First-principles data

r²SCAN predicts that a substitutional Au impurity at the Cd site in Cd₂Zn₂SeTe₃ in P4̄m2, tetragonal (1 in 8) has an a-axis length of 4.348 Å, a lattice constant c of 12.62 Å, an average bond length at the dopant site (4 nearest neighbors) of 2.718 Å and a volume change per atom of -1.097 %.
optB88-vdW gives a substitutional Bi impurity at the Sn site in Mg₄HfSnO₈ in F4̄3m, cubic (1 in 4) a theoretical widest band gap in the vicinity of the Fermi level of 1.548 eV and a theoretical ε(lowest unoccupied) − ε(highest occupied) of 0.096 eV.
GGA-PBEsol predicts that FeO in Fm-3m has a mean atomic volume of 9.6 A^3/atom. As measured, FeO (Fm-3m) has a volume of 10.12 Å³/atom (298 K, diffraction).
HSE12s predicts that the (010) surface of MgCd2S3 in Cmc21 (10.6 Å film) has a theoretical smallest valence-to-conduction band gap at the same k-point of 3.061 eV.
WC predicts that the (110) surface of Y3AgZn2 in P4/mmm (10.0 Å film) has a mean density of states in a window of roughly ±0.2 eV centred on EF of 1.035 states/eV per atom.
HSE03 gives a (100)-oriented CaAuZn₃ surface in I4mm, tetragonal (4.1 Å film) a WF of 3.42 eV.
HSE gives a neutral Al-on-Cu antisite defect (13-fold site) in IrAgCu₂Al₄ in P3m1, trigonal (32-atom cell, from the pure elements) (remark: doubtful: it includes the strain energy of another functional's geometry) a formation energy of 0.33 eV.
r2SCAN0 gives a substitutional vanadium impurity at the Mo site (site 1 of 2) in LiAlMo₂O₈ in P1̄, triclinic (1 in 8) (remark: doubtful) a theoretical widest band gap in the vicinity of the Fermi level of 3.807 eV.
HSE gives a neutral Ba vacancy (12-fold site) in Ba3SnO in Imma (30-atom cell) a theoretical ε(lowest unoccupied) − ε(highest occupied) of 0.000 eV.
mTASK gives MnBiVO5 in P1 a largest on-site spin moment of 4.655 μ_B.
HSE gives Rh₆PtGa in C2/m, monoclinic a mean density of states in a window of roughly ±0.4 eV centred on EF of 0.789 states/eV per atom.
HSE gives Gd substituting for La (18-fold site) in LaCo4B in P6/mmm (1 in 6) (remark: doubtful: the cell isn't fully relaxed) an energy of substitution of -2.28 eV.
r²SCAN gives the (101) surface of Ti4CuGa5 in P4/m (13.1 Å film) a mean density of states in a window of roughly ±0.2 eV centred on EF of 0.668 states/eV per atom.
r2SCAN+rVV10 gives a neutral Ba vacancy in Ba₂TlNbO₆ in R3̄, rhombohedral (40-atom cell) a M_tot per cell of 2 μ_B and a largest on-site spin moment of 0.123 μ_B.
GGA-PBEsol gives La₂InGaO₆ in P2₁/c, monoclinic a formation energy per atom of -2.70 eV atom⁻¹.
rVV10 gives an isolated sheet of InGa₃Se₃S an E_vac − E_CBM of 4.30 eV.
LDA gives a neutral Cs vacancy in Cs₂SnHgBr₆ in Fm3̄m, cubic (40-atom cell) a theoretical ε(lowest unoccupied) − ε(highest occupied) of 0.000 eV.
HSE gives a neutral Hg-on-Zn antisite defect (site 2 of 5) in Hg₃Zn₅S₈ in Pm, monoclinic (32-atom cell) a theoretical widest band gap in the vicinity of the Fermi level of 1.753 eV and a theoretical ε(lowest unoccupied) − ε(highest occupied) of 1.753 eV.
r²SCAN gives a (010)-oriented Ba₂BiSbO₆ surface in C2/m, monoclinic (6.0 Å film) an E_vac − E_CBM of 2.59 eV.
GGA-PBEsol predicts that BaCa₃Ge₂ in Pmc2₁, orthorhombic has a GH of 18.86 GPa, a polycrystalline Young's modulus (Hill) of 47.85 GPa, a ν_VRH of 0.269, an isotropic aggregate VP of 3.991 km/s and a S-wave velocity of the polycrystalline material of 2.244 km/s.
GGA-PBEsol predicts that a neutral Cu vacancy (site 1 of 5) in LaCu₁₀In in Pmmm, orthorhombic (24-atom cell, from the pure elements) has a formation energy of 0.77 eV.
r²SCAN predicts that SrAg₂SeTe in P3m1, trigonal has an a-axis length of 4.568 Å and a lattice constant c of 7.510 Å.
SOGGA gives Mn₆B₂Si in Immm, orthorhombic a mean density of states in a window of roughly ±0.4 eV centred on EF of 1.106 states/eV per atom.
GGA-PBEsol gives a (112̄0)-oriented AgIn₃ surface in P6̄m2, hexagonal (9.7 Å film) (remark: doubtful) a mean density of states in a window of roughly ±0.2 eV centred on EF of 0.314 states/eV per atom.